[r2SCAN] rhombohedral Ti2SiN [R-3m]: calculated band-gap energy = 0.00 eV
[PBE+D3(BJ)] trigonal ReTaS3Se [P3m1]: average volume per atom = 18.6 Å3/atom
[PET-OMAD-S (machine-learned potential)] tetragonal hafnium dioxide, strained +1.5% in shear between [100] and [001] (remark: without LO-TO splitting): ω_max(Γ) = 655 cm^-1; vs experimental value: unstrained HfO2 (monoclinic, P21/c): highest zone-centre phonon = 774 cm⁻¹ (highest Raman-active mode, Raman spectroscopy)
[MACE-MPA-0 (machine-learned potential)] cubic tricesium hexafluoroaluminate, +2% axial strain along [111] at fixed cross-section: ΔE vs. the undeformed cell = 1.031 meV atom⁻¹, uniaxial stress σ (positive in tension) = 0.757 GPa
[CHGNet 0.3.0 (machine-learned potential)] hexagonal stannic oxide [P6_222]: lowest Γ-point phonon frequency excluding acoustic modes (imaginary reported as negative) = -82.60 cm^-1
[PBEsol] cubic HgRbH3 [Pm-3m]: E_f = -0.01 eV per atom
[PBE] rhombohedral Hf5CAs4 [R-3m]: density of states N(E) averaged over approximately EF ± 0.2 eV = 0.376 states/eV per atom
[RPBE] tetragonal Sc2O2Te [I4/mmm]: average volume per atom = 17.0 Å3/atom
[PBE] trigonal CuNiCo [P3m1]: unit-cell parameter a = 2.503 Å, cell length c = 6.210 Å, ρ_calc = 8.932 g cm⁻³, mean nearest-neighbour distance = 2.473 Å
[r2SCAN] rhombohedral BaTiO3 [R3m] (remark: doubtful: it includes the strain energy of another functional's geometry): E_f = -3.37 eV per atom; vs experimental value: BaTiO3 (P4mm): formation enthalpy = -1660 kJ/mol (298 K, Barin's thermochemical tables)
[PBEsol] Ca2TiMnBi4 [P-4m2] (remark: doubtful): average volume per atom = 26.4 Å3/atom
[revPBE] FePt2Ni [P4/mmm], +0.75% shear strain between [100] and [001]: magnetic moment = 1.20 Bohr magnetons per atom